Computed values

When bismuth manganese oxide (Bi2Mn2O7) (Fd-3m, No. 227) is calculated with r²SCAN+U, the mean atomic volume is 11.9 Å³/atom.
When LiBF4 (lithium fluoroborate) (Cc, No. 9) is calculated with r2SCAN meta-GGA, the mean atomic volume is 14.9 Å³/atom. In experiments on LiBF4 (P3121), the volume is 12.67 Å³/atom (200 K, diffraction).
We ran r²SCAN+rVV10 on tantalum molybdenum sulfide (TaMoS) (P4/nmm, No. 129) and found that its mean atomic volume is 16.5 Å³/atom.
When WCoIr2 (Cmcm) is calculated with r2SCAN meta-GGA, the mean atomic volume is 13.7 Å³/atom.
We ran r2SCAN meta-GGA on lithium gold chloride (LiAuCl2) (R-3m, No. 166) and found that its mean atomic volume is 21.4 Å³/atom.
We ran r²SCAN+rVV10 on cesium copper gold sulfide (CsCuAu2S2) (C2/m, No. 12) and found that its mean atomic volume is 27.1 Å³/atom.
When vanadium chromium iridium silicide (V3Cr2IrSi2) (Pmm2, No. 25) (NSP calculation) is calculated with r2SCAN meta-GGA, the mean atomic volume is 12.3 Å³/atom.
When potassium chromium selenide (KCrSe) (P4/nmm, No. 129) is calculated with r2SCAN meta-GGA, the mean atomic volume is 24.7 Å³/atom.